Simulation summary

We ran HSE06 hybrid DFT on CaCuPtSi2 (I-4m2) (+2.4% biaxial strain in the (001) plane) and found that its volume is 17.3 Å³/atom.
When Ir2Au (I4/mmm) (on the lattice of Ir2Pt) is calculated with r2SCAN meta-GGA, the mean nearest-neighbor separation is 2.644 Å and the mean bond length between the Au site and its 12 nearest neighbours is 2.794 Å.
When Al3InO4Cl4 (Fmm2) is calculated with rVV10, the isotropic shear modulus μ (Hill approximation) is 29.36 GPa, the Young's modulus (Voigt–Reuss–Hill average) is 73.27 GPa, the highest Γ-point phonon frequency of the simulation cell is 765.2 cm^-1, the ΔH_mix relative to InOCl (Pmmn) and AlOCl (Pmmn) is 36.05 meV/atom and the VRH Poisson's ratio is 0.248.
When CsRbTe (P4/nmm) is calculated with PBEsol+D3(BJ)-ATM, the static εr is 5.7.
We ran PET-OMAD-S (machine-learned potential) on ZrNH (F-43m) and found that its volume is 10.2 Å³/atom.
We ran PET-OMAD-S+D3(BJ) (machine-learned potential) on GeSi7C8 (P-4m2) and found that its isotropic shear modulus μ (Hill approximation) is 169.9 GPa, its Young's modulus (Voigt–Reuss–Hill average) is 403.7 GPa, its c11 is 478.7 GPa, its c12 is 31.02 GPa, its c13 is 138.6 GPa and its c33 is 366.2 GPa.
We ran r2SCAN meta-GGA on Heusler MnCo2Si (Fm-3m) (-1% biaxial strain in the (001) plane) and found that its volume is 10.8 Å³/atom. Experimentally, unstrained MnCo2Si (Fm-3m) has a volume of 11.09 Å³/atom (diffraction).
We ran GFN1-xTB (tight binding) on rock-salt InAs (Fm-3m) and found that its volume is 19.5 Å³/atom. When InAs (F-43m) is measured, the volume is 27.79 Å³/atom (diffraction).